In the lab, Zn3As2 (P42/nmc) shows a volume of 20.33 Å³/atom (diffraction). revPBE predicts that Zn3As2 in No. 137 has a volume of 21.8 Å³ per atom.

RPBE predicts that EuIrGe3 in I4mm has a volume of 20.6 Å³ per atom.